First-principles data

## akimotoite (MgSiO<sub>3</sub>)
DFT (PBEsol) results
elastic stiffness coefficient c<sub>44</sub>: 102.8 GPa
Poisson's ratio (Voigt–Reuss–Hill average): 0.242
longitudinal sound velocity v<sub>l</sub> (polycrystalline): 9.901 km/s
v<sub>t</sub> (polycrystal): 5.773 km/s
Θ<sub>D</sub> (elastic): 922.2 K
experiment: C44 104 GPa (single crystal, Brillouin spectroscopy at room conditions), Poisson's ratio 0.24 (akimotoite), longitudinal speed of sound 10.1 km/s (akimotoite), transverse speed of sound 5.89 km/s (akimotoite), Debye temperature 943 K (from elastic constants, from the density and sound velocities measured by Weidner and Ito)

## MgHgZn<sub>2</sub>Se<sub>4</sub> (P-4m2, No. 115)
DFT (r2SCAN) results
conduction-band effective mass: 0.12 m₀

## Al<sub>4</sub>NAs<sub>3</sub> (Amm2, No. 38), +3% equibiaxial strain in (010)
HSEsol results
softest optical mode frequency at q = 0 (negative if unstable): -146.3 1/cm

## Cs<sub>3</sub>RbPd<sub>2</sub>Te<sub>4</sub> (C2, No. 5), at p = 1 GPa
DFT (r2SCAN) results
remark: doubtful
static ε<sub>r</sub>: 9.3

## CsCdBi (P4/nmm)
DFT (PBEsol) results
mean atomic volume: 37.5 Å3/atom

## LaCuPb (P6<sub>3</sub>mc, No. 186)
DFT (r2SCAN) results
remark: without LO-TO splitting
ω<sub>max</sub>(Γ): 149 1/cm

## Cu3Au-type HfIr<sub>3</sub>, under +2.25% shear between [001] and [110]
hybrid DFT (HSE06) results
computed VBM–CBM gap: 0.00 eV

## TaMoVCrC<sub>2</sub> (P4mm, No. 99)
MACE-MPA-0 (machine-learned potential) results
elastic stiffness coefficient c<sub>44</sub>: 110.5 GPa
Poisson's ratio (Voigt–Reuss–Hill average): 0.287
longitudinal sound velocity v<sub>l</sub> (polycrystalline): 7.137 km/s
v<sub>t</sub> (polycrystal): 3.897 km/s
Θ<sub>D</sub> (elastic): 572.9 K

## NaAgF<sub>6</sub> (R-3, No. 148), uniaxial strain ε = +2% along [1-100]
DFT (r2SCAN) results
softest optical mode frequency at q = 0 (negative if unstable): 90.27 1/cm
orientationally averaged electronic relative permittivity ε<sub>r</sub>,∞: 2.699
directionally averaged long-wavelength refractive index: 1.643

## In<sub>5</sub>N<sub>2</sub>P<sub>2</sub>As (Imm2, No. 44)
MACE-MPA-0 (machine-learned potential) results
ΔH<sub>f</sub>: -0.02 eV atom⁻¹

## PtSb<sub>2</sub> (Fm-3m, No. 225)
rMS-RPBEl results
ΔH<sub>f</sub>: -0.33 eV atom⁻¹
experiment: PtSb2 (Pa-3): formation enthalpy -159.6 kJ/mol, or -0.5514 eV/atom (powder, high-temperature direct synthesis calorimetry)

## Al<sub>3</sub>AsSb<sub>2</sub> (Pmm2, No. 25)
hybrid DFT (HSE06) results
computed VBM–CBM gap: 1.33 eV

## Mo<sub>2</sub>CoPt<sub>5</sub> (Amm2, No. 38)
SevenNet-0 (machine-learned potential) results
mean atomic volume: 15.1 Å3/atom

## CdHgZnSe<sub>3</sub> (Cc, No. 9)
DFT (r2SCAN) results
mean bond length at the Cd site for 4-fold coordination: 2.649 Å
mean bond length at the Hg site for 4-fold coordination: 2.671 Å

## Sc2InN3 (P-3m1), -0.5% uniaxial strain along [0001]
G0W0+BSE results
refractive index n at 589 nm with electron-hole interaction: 3.109

## KAuSe (Cmcm)
vdW-DF-C09 results
remark: doubtful: it relaxed to a cell whose proportions differ from the given one's by over 8%
computed minimum direct band gap: 2.191 eV

## Ga5AsSb4 (R3m)
PET-OMAD-S (machine-learned potential) results
mean atomic volume: 27.3 Å3/atom

## IF<sub>5</sub> (Cmc2<sub>1</sub>, No. 36)
r2SCAN+D3(BJ) results
softest optical mode frequency at q = 0 (negative if unstable): -42.15 1/cm

## SrMoF<sub>6</sub> (I4/m, No. 87), uniaxial strain ε = +2% along [110]
DFT (PBEsol) results
mean atomic volume: 20.9 Å3/atom

## BaTiSe<sub>3</sub> (P4mm, No. 99)
HISS results
remark: doubtful
computed VBM–CBM gap: 0.24 eV
experiment: BaTiSe3 (P31c): band gap 0.2 eV (lowest absorption edge in polarised infrared transmission)

## K<sub>2</sub>MoBr<sub>6</sub> (R-3, No. 148)
DFT-LDA results
magnetization M: 0.22 Bohr magnetons per atom

## Ta<sub>3</sub>Nb<sub>3</sub>As<sub>3</sub>Sb<sub>2</sub>P (C2, No. 5)
BEEF-vdW results
mean atomic volume: 18.7 Å3/atom

## CaAl2Ga4 (I4/mmm), on the lattice of CaMg2Ga4
rVV10 results
average DOS within approximately ±0.2 eV of the Fermi level: 0.468 states/eV per atom

## YSc2AlInN5 (Cm)
DFT-LDA results
remark: doubtful: it includes the strain energy of another functional's geometry
mixing energy relative to YSc<sub>2</sub>In<sub>2</sub>N<sub>5</sub> and YSc<sub>2</sub>Al<sub>2</sub>N<sub>5</sub> in the Cm structure: 16.86 meV/atom

## Rh<sub>3</sub>AsP (I2<sub>1</sub>2<sub>1</sub>2<sub>1</sub>, No. 24), +0.8% equibiaxial strain in (100)
PBEsol+DMFT results
highest long-lived on-site d-electron moment in the paramagnetic (PM) phase: 0.082 Bohr magnetons
instantaneous d-shell moment (maximum over sites): 1.183 Bohr magnetons
QP mass enhancement: 1.107

## SnGeSi (P-3m1, No. 164), +4.5% equibiaxial strain in (0001)
HLE17 results
average DOS within approximately ±0.2 eV of the Fermi level: 0.062 states/eV per atom

## Ca2RhCuGa (Imm2), at 1 GPa
DFT (PBEsol) results
softest optical mode frequency at q = 0 (negative if unstable): 103.2 1/cm

## PbCd<sub>3</sub>Se<sub>4</sub> (Cm, No. 8)
hybrid DFT (HSE06) results
computed VBM–CBM gap: 1.56 eV

## ordered Mg<sub>0.4</sub>Cd<sub>0.6</sub>Te (R3m, No. 160), -1% equibiaxial strain in (10-10)
DFT (PBEsol) results
mean atomic volume: 33.5 Å3/atom

## Y<sub>3</sub>CuS<sub>6</sub> (P-1, No. 2)
MACE-MPA-0 (machine-learned potential) results
ΔH<sub>f</sub>: -1.49 eV atom⁻¹

## NdTeF (Cmme, No. 67)
SevenNet-0 (machine-learned potential) results
ΔH<sub>f</sub>: -2.60 eV atom⁻¹

## KNaHgTe<sub>2</sub> (I-4m2, No. 119)
hybrid DFT (HSE06) results
unit cell dimension a: 4.709 Å
lattice parameter c: 15.31 Å
calculated density: 5.067 g/cc
average nearest-neighbor distance ⟨d<sub>NN</sub>⟩: 3.152 Å